First-principles data

According to r2SCAN+rVV10, monoclinic Ag2HgGeSeS3 (Pc, monoclinic) has an average volume per atom of 23.5 A^3/atom.

At the r2SCAN+rVV10 level, orthorhombic CsNb2S4 (Pnnm, orthorhombic) shows an average volume per atom of 24.6 A^3/atom.

According to r2SCAN, orthorhombic Sc3Rh2Ga9 (Immm, orthorhombic) has an average volume per atom of 16.4 A^3/atom.

According to r2SCAN, tetragonal Cd4ZnSe5 (I-4, tetragonal) has an average volume per atom of 27.5 A^3/atom.

At the r2SCAN+rVV10 level, CdI2-type SnSe2 shows an average volume per atom of 26.3 A^3/atom. In experiments on it, the volume is 25.74 Å³/atom (diffraction).

At the r2SCAN level, monoclinic NaLiHfO3 (C2/c, monoclinic) shows an average volume per atom of 11.2 A^3/atom.

According to r2SCAN, Fe3Ni12Zn (P4/mmm) has an average volume per atom of 10.9 A^3/atom.

At the r2SCAN+U level, Ba2La4CuPtO10 (Cmmm) shows an average volume per atom of 15.5 A^3/atom.